monoclinic Th3PaAl4 (Pm, #6)
functional: r2SCAN
remark: the magnetic order is undecided
highest magnetic moment on any atom: 0.50 μB
μ_0M_s: 0.00 T
magnitude of the spin polarisation P at the Fermi energy: 0.0 %
energy advantage of parallel spin alignment over the best alternative arrangement: -2.3 meV per magnetic atom

orthorhombic RbNb2O4 (Pmm2, #25)
functional: r2SCAN
highest magnetic moment on any atom: 0.15 μB
μ_0M_s: 0.00 T
magnitude of the spin polarisation P at the Fermi energy: 91 %

tetragonal OsV2O6 (P-421m, #113)
functional: r2SCAN
highest magnetic moment on any atom: 1.01 μB
μ_0M_s: 0.26 T
magnitude of the spin polarisation P at the Fermi energy: 79 %
energy advantage of parallel spin alignment over the best alternative arrangement: -75 meV per magnetic atom

monoclinic Fe2NBr3 (C2/m, #12)
functional: r2SCAN+U+rVV10
highest magnetic moment on any atom: 3.48 μB
μ_0M_s: 0.00 T
energy advantage of parallel spin alignment over the best alternative arrangement: -495.4 meV per magnetic atom

MoMn3B4 (Imm2)
functional: r2SCAN
remark: the magnetic order is undecided
highest magnetic moment on any atom: 2.54 μB
μ_0M_s: 0.00 T
magnitude of the spin polarisation P at the Fermi energy: 0.0 %
energy advantage of parallel spin alignment over the best alternative arrangement: 0.0 meV per magnetic atom

MnIr4Zn2Sn (P4/mmm)
functional: r2SCAN
highest magnetic moment on any atom: 3.88 μB
μ_0M_s: 0.00 T
magnitude of the spin polarisation P at the Fermi energy: 0.0 %
energy advantage of parallel spin alignment over the best alternative arrangement: -37 meV per magnetic atom

hexagonal TiPdSn (P-62m, #189)
functional: r2SCAN
highest magnetic moment on any atom: 0.56 μB
μ_0M_s: 0.00 T
magnitude of the spin polarisation P at the Fermi energy: 0.0 %
energy advantage of parallel spin alignment over the best alternative arrangement: -4 meV per magnetic atom

orthorhombic KBiMn2O6 (Ima2, #46)
functional: PBE
highest magnetic moment on any atom: 2.09 μB
μ_0M_s: 0.00 T
magnitude of the spin polarisation P at the Fermi energy: 0.0 %
energy advantage of parallel spin alignment over the best alternative arrangement: -24 meV per magnetic atom

orthorhombic K2MnO2 (Immm, #71)
functional: HSE06
highest magnetic moment on any atom: 2.70 μB
μ_0M_s: 0.00 T
energy advantage of parallel spin alignment over the best alternative arrangement: -36 meV per magnetic atom

CrTi2S4 (C2/m)
functional: r2SCAN
highest magnetic moment on any atom: 3.11 μB
μ_0M_s: 0.00 T
magnitude of the spin polarisation P at the Fermi energy: 0.0 %
energy advantage of parallel spin alignment over the best alternative arrangement: -41 meV per magnetic atom

YMnGa (P63/mmc)
functional: r2SCAN
highest magnetic moment on any atom: 4.01 μB
μ_0M_s: 0.00 T
magnitude of the spin polarisation P at the Fermi energy: 0.0 %
energy advantage of parallel spin alignment over the best alternative arrangement: -41 meV per magnetic atom

monoclinic Fe2In2Cr7S16 (Pm, #6)
functional: r2SCAN
highest magnetic moment on any atom: 3.52 μB
energy advantage of parallel spin alignment over the best alternative arrangement: -56 meV per magnetic atom

orthorhombic LiCu2O2 (Cmcm, #63)
functional: r2SCAN
highest magnetic moment on any atom: 0.46 μB
μ_0M_s: 0.00 T
magnitude of the spin polarisation P at the Fermi energy: 0.0 %
energy advantage of parallel spin alignment over the best alternative arrangement: -58 meV per magnetic atom
experimental value: LiCu2O2 (orthorhombic, Pnma): ordered moment = 0.85 μB (for Cu, NMR and neutron diffraction)

cubic Ti6ZnGe (Pm-3, #200)
functional: r2SCAN
remark: the magnetic order is undecided
highest magnetic moment on any atom: 0.17 μB
μ_0M_s: 0.00 T
magnitude of the spin polarisation P at the Fermi energy: 0.0 %
energy advantage of parallel spin alignment over the best alternative arrangement: -2 meV per magnetic atom

CrTeCl (P3m1)
functional: r2SCAN+rVV10
highest magnetic moment on any atom: 3.09 μB
μ_0M_s: 0.47 T
energy advantage of parallel spin alignment over the best alternative arrangement: 1 meV per magnetic atom

tetragonal Mn6Au2Sn (P4/mmm, #123)
functional: r2SCAN
highest magnetic moment on any atom: 4.05 μB
μ_0M_s: 0.00 T
magnitude of the spin polarisation P at the Fermi energy: 0.0 %
energy advantage of parallel spin alignment over the best alternative arrangement: -265 meV per magnetic atom